Experiment gives Si3N4 (P63/m) a formation enthalpy of -828 kJ/mol (powder, 298.15 K, fluorine combustion calorimetry). beta-Si3N4 was studied in r²SCAN (remark: doubtful: it includes the strain energy of another functional's geometry), where its E_f equals -1.3 eV/atom.

Within GGA-PBEsol, ScAgGe (P-62m) is found to have an E_f of -0.6 eV/atom.

Within r²SCAN, PtNiSi2 (Pmn2_1) is found to have an E_f of -0.6 eV/atom.

Zn4Se3Te (Amm2) was studied in RPBE (remark: doubtful: it includes the strain energy of another functional's geometry), where its E_f equals -0.6 eV/atom.

Within MACE-MPA-0 (machine-learned potential), In4Ga4Se6TeS (Amm2) is found to have an E_f of -0.5 eV/atom.

Within GGA-PBEsol, YAl3O6 (R3) (remark: doubtful: it includes the strain energy of another functional's geometry) is found to have an E_f of -3.1 eV/atom.

PtPdGeSi (P2_1/m) was studied in GGA-PBEsol, where its E_f equals -0.6 eV/atom.

ZnGeSn2O6 (R3) was studied in MACE-MPA-0 (machine-learned potential), where its E_f equals -1.5 eV/atom.

Ta2VC3 (Immm) was studied in GGA-PBEsol (remark: doubtful: it includes the strain energy of another functional's geometry), where its E_f equals -0.6 eV/atom.

Within MACE-MPA-0 (machine-learned potential), L12 Ag3Au is found to have an E_f of 0.0 eV/atom.

CsMgBr3 (R-3m) was studied in GGA-PBE (remark: doubtful: it includes the strain energy of another functional's geometry), where its E_f equals -1.7 eV/atom.

ZrNb3B8 (P6/mmm) was studied in revTPSS (remark: doubtful: it includes the strain energy of another functional's geometry), where its E_f equals -0.9 eV/atom.

Within GGA-PBEsol, Ga2Al2SiO8 (C2/m) is found to have an E_f of -2.5 eV/atom.

Al2AsPO8 (I-4) was studied in GGA-PBE (remark: doubtful: it includes the strain energy of another functional's geometry), where its E_f equals -2.3 eV/atom.

Within PET-OMat-S (machine-learned potential), ordered CdSe0.75Te0.25 (Pmm2) is found to have an E_f of -0.6 eV/atom.

CuBiOTe (P4/nmm) was studied in PBEsol+D3 (remark: doubtful: it includes the strain energy of another functional's geometry), where its E_f equals -0.6 eV/atom.

Th5Bi3 (P6_3/mcm) was studied in PET-OMat-S (machine-learned potential), where its E_f equals -0.4 eV/atom.

Within GGA-PBE, Ba3SrAg8As8 (I4/mmm) is found to have an E_f of -0.5 eV/atom.

HfZrTi2N4O2 (P1) was studied in SevenNet-l3i5 (machine-learned potential), where its E_f equals -2.0 eV/atom.

PdSeS (P2_13) was studied in GGA-PBE, where its E_f equals -0.2 eV/atom.

Sn4As3 (R-3m) was studied in GGA-PBE, where its E_f equals -0.1 eV/atom.

Within GGA-PBEsol, TiTaSi4 (F222) is found to have an E_f of -0.6 eV/atom.

Within r²SCAN, CrReO4 (P-43m) is found to have an E_f of -1.5 eV/atom.

When NiSi (Pnma) is measured, the formation enthalpy is -20.6 kcal/mol (298 K). B31 NiSi was studied in GGA-PBEsol, where its E_f equals -0.6 eV/atom.

Within GGA-PBE, ordered WGe0.5Si1.5 (Cmmm) (remark: doubtful: it includes the strain energy of another functional's geometry) is found to have an E_f of -0.2 eV/atom.

Within GGA-PBEsol, ordered CdS0.5Te0.5 (Pmn2_1) is found to have an E_f of -0.5 eV/atom.

Ga5AlAsSb5 (Cm) was studied in LAK (remark: doubtful: it includes the strain energy of another functional's geometry), where its E_f equals -0.3 eV/atom.

CsGaSe3 (P21/c) was studied in vdW-DF-cx (remark: doubtful: it includes the strain energy of another functional's geometry), where its E_f equals -0.9 eV/atom.

An isolated sheet of Bi2Sb4Se2Te7 (C2/m) (1 layer thick) was studied in PET-OMat-S+D3(BJ) (machine-learned potential), where its E_f equals -0.1 eV/atom.

Within PET-OMat-S (machine-learned potential), ordered Ta0.5Nb0.5C (R-3m) is found to have an E_f of -0.6 eV/atom.

PtSn4 (Ccce) was studied in SevenNet-l3i5 (machine-learned potential), where its E_f equals -0.3 eV/atom.

Within MS2, Pt3Pd3SiGe2 (P-6) (remark: doubtful: it includes the strain energy of another functional's geometry) is found to have an E_f of -0.6 eV/atom.